Q: What does HSE06@PBE give for Al2Ga6Te3Se3S2 [Pm]?
A: The calculated energy gap is 1.57 eV.

Task: estimate the SevenNet-l3i5 (machine-learned potential) result for Pb3ZrTi2O9 [P4/mmm] (remark: without LO-TO splitting).
Answer: ω_max(Γ) 709 1/cm

Experimentally, unstrained ThHg2 (P63/mmc) has a volume of 25.12 Å³/atom (diffraction).
Q: What does DFT-PBEsol give for ThHg2 [P63/mmc] (-1.2% biaxial strain parallel to (10-10))?
A: The V/N is 24.6 A^3/atom.

Task: estimate the DFT-HSE06 result for a 2D sheet of zinc thiogallate.
Answer: ionization potential 5.85 eV

Q: What does PET-OMat-S+D3(BJ) (machine-learned potential) give for Zn3InGaO6 [R3m] (uniaxially strained by +3.6% along [1-100])?
A: The V/N is 12.2 A^3/atom.

Q: What does DFT-PBEsol give for a 2D sheet of copper(II) selenide (constrained to the FeSe lattice)?
A: The lowest zone-center optical phonon frequency (negative if imaginary) is 118.8 1/cm.

Q: What does DFT-PBE give for CaMg [Pm-3m]?
A: The V/N is 31.2 A^3/atom.

Task: estimate the DFT (LDA) result for RuCoNi2Si8 [P4mm].
Answer: average DOS within approximately ±0.4 eV of the Fermi level 0.300 states/eV per atom

Q: What does mBJ give for Ga2AlP2N [P3m1]?
A: The calculated minimum direct band gap is 0.681 eV.

Q: What does DFT-PBEsol give for MgAl [R-3m]?
A: The ρ is 2.223 g/cc, the average nearest-neighbor distance ⟨d_NN⟩ is 2.972 Å, the cell length a is 3.035 Å, the c-axis lattice parameter is 14.40 Å and the average nearest-neighbor distance at the 12-coordinate Mg site is 3.004 Å.

Q: What does rev-vdW-DF2 give for W2Mo2Se3Te5 [P3m1]?
A: The m_h* (harmonic average over directions) is 1.815 m_e.

Q: What does MACE-MPA-0 (machine-learned potential) give for Ni4AgCuSn2 [R-3m]?
A: The V/N is 14.1 A^3/atom.

Task: estimate the DFT-PBEsol result for ZrTiO4 [Pmn21] (+6.75% shear strain between [100] and [010]).
Answer: E_strain 5.072 meV per atom and tangential stress 1.288 GPa

Q: What does PBE+U give for Sc2CrO5 [Cmc21]?
A: The ΔH_f is -3.19 eV atom⁻¹.

Q: What does TPSS give for L12 MgAg3 [Pm-3m] (+1% biaxial strain in the (001) plane)?
A: The average DOS within approximately ±0.2 eV of the Fermi level is 0.289 states/eV per atom, the avg. Fermi velocity v_F is 12.45 10⁵ m/s, the E_strain is 1.278 meV per atom and the half-trace of the in-plane stress tensor (compression negative) is 0.996 GPa.

Q: What does DFT-r2SCAN give for vacancy-ordered double perovskite cesium tellurium chloride?
A: The ε_s is 6.7.